## AsGe₂P, two-dimensional crystal
HSEsol results
calculated band gap: 2.12 eV

## villiaumite (FNa)
PBE+D3(BJ) results
calculated band gap: 6.26 eV
lab value: band gap 11.5 eV (approximate value)

## Cl₄I₂Li₃Na₃ [P2/m]
HSE06@PBE results
calculated band gap: 3.97 eV

## GaNbO₄ (110) [C2/m], 7.2 Å film
DFT (PBE) results
calculated band gap: 3.52 eV

## MoSiSn (0001) [P3₂12], 11.7 Å film
HSE03 results
calculated band gap: 0.00 eV

## anhydrite (CaSO4) [Cmcm]
DFT (LDA) results
calculated band gap: 5.94 eV

## AlIn₂PSb₂ (010) [Imm2], 8.8 Å film
hybrid DFT (HSE06) results
calculated band gap: 1.07 eV

## ScAl2InO6 [R3]
DFT (PBEsol) results
calculated band gap: 3.43 eV

## cubic diamond (C), (111)-oriented surface, 10.3 Å film, hydrogen-capped
HSE03 results
calculated band gap: 3.33 eV
lab value: bulk C (diamond, Fd-3m): band gap 5.33 eV

## MgGeBr6 [R3], sheet, 2 layers
hybrid DFT (HSE06) results
calculated band gap: 2.54 eV

## InAl2GaO6 [R3]
hybrid DFT (HSE06) results
calculated band gap: 4.69 eV

## SnGeBi4Te8 [Cm], sheet, 1 layer
HSE06@PBE results
calculated band gap: 0.52 eV

## β-PtI2 [P21/c], (001) surface, 10.2 Å film
HSE06@PBE results
calculated band gap: 1.16 eV

## baddeleyite (O₂Zr)
DFT (PBE) results
calculated band gap: 3.71 eV
lab value: band gap 5.83 eV (monoclinic, direct)

## GeSSb₂Te₃ [R3m], two-dimensional crystal, 1 layer
PBEsol+SOC results
calculated band gap: 0.00 eV

## ZnPS3 [C2/m], sheet, 2 layers
PBEsol+D3(BJ) results
calculated band gap: 2.06 eV
lab value: bulk ZnPS3 (C2/m): band gap 3.3 eV (optical absorption)

## ZrPtSi [Pnma]
hybrid DFT (HSE06) results
calculated band gap: 0.00 eV

## GaLiS₂ [P3m1]
PBE0@PBE results
calculated band gap: 2.41 eV
lab value: GaLiS2 (Pna21): optical gap 4.02 eV (at 80 K, from a Tauc plot of absorption, on a single crystal)

## wurtzite AlAs [P63mc], (11-20) surface, 10.0 Å film
hybrid DFT (HSE06) results
calculated band gap: 2.22 eV
lab value: bulk AlAs (phase not stated): band gap 2.23 eV (4 K, indirect)

## GeSi2N4 [P21/m]
PBE+D3(BJ) results
calculated band gap: 3.91 eV

## AlGaN₂ [P4̄m2]
PBE0@PBE results
calculated band gap: 4.74 eV

## Al [Fm-3m], (111) surface, 11.6 Å film
MS2 results
calculated band gap: 0.00 eV
lab value: bulk Al (Fm-3m): band gap 0 eV (a metal, no gap)

## In2SbAsSeTe5 [Pm]
DFT (LDA) results
calculated band gap: 0.00 eV

## CdH₂SnSr (112̄0) [P3m1], 9.5 Å film
RPBE results
calculated band gap: 0.70 eV